Simulation summary

tetragonal AlNiP (I4/mmm) | WC | DOS within ~0.2 eV of E<sub>F</sub>: 0.385 states/eV per atom
wurtzite BP (P63mc) | r²SCAN (remark: without LO-TO splitting) | ω<sub>max</sub>(Γ): 817 cm^-1 [experiment: BP (zinc blende, F-43m): highest zone-centre phonon = 794 cm⁻¹ (300 K, Raman scattering)]
hexagonal CsPbCO<sub>3</sub>F (P-6m2), biaxially strained by +1.5% in the (0001) plane, cell otherwise fixed | HSE | lowest q = 0 optical phonon frequency ν<sub>opt</sub> (minus sign if imaginary): -120.0 cm^-1
monoclinic Rb<sub>2</sub>HfBr<sub>4</sub>I<sub>2</sub> (C2/m) | r²SCAN | mean atomic volume: 38.2 Å^3/atom
rhombohedral PbGe<sub>2</sub>Si<sub>3</sub>N<sub>8</sub> (R-3m) | GGA-PBEsol | Debye temperature (elastic): 762.8 K
rhombohedral Hg<sub>7</sub>S<sub>5</sub>Te<sub>2</sub> (R3m) | r²SCAN | enthalpy of formation: -0.18 eV atom⁻¹
trigonal La<sub>3</sub>SeS<sub>2</sub> (P-3m1) | HISS | DOS within ~0.2 eV of E<sub>F</sub>: 0.453 states/eV per atom
hexagonal MnGa<sub>2</sub>Al<sub>6</sub> (P-62m) | r²SCAN-L | DOS within ~0.2 eV of E<sub>F</sub>: 0.346 states/eV per atom
trigonal TaMo<sub>2</sub>Si<sub>2</sub>C<sub>5</sub> (P3m1) | vdW-DF3-opt2 | DOS within ~0.2 eV of E<sub>F</sub>: 0.442 states/eV per atom
MgLa2Y (I-4m2) | GGA-PBEsol | bulk modulus K: 35 GPa
monoclinic HgZnSe<sub>2</sub> (Cm), 2 GPa | MS-B86bl | theoretical VBM–CBM gap: 0.23 eV
monoclinic LiSn<sub>2</sub>I<sub>5</sub> (C2), +1% [100] uniaxial strain | PET-OMAD-S+D3(BJ) (machine-learned potential) | strain energy per atom: 0.247 meV atom⁻¹ | uniaxial tensile stress (negative in compression): 0.229 GPa